DFT (LDA) gives a sheet of 4H-PbI2 (2 layers thick) a calculated band gap of 2.27 eV. As measured, PbI2 (P63mc) has an optical gap of 2.58 eV (nanostructure, 3 layers, 3 nm, 4 K, exciton photoluminescence peak wavelength).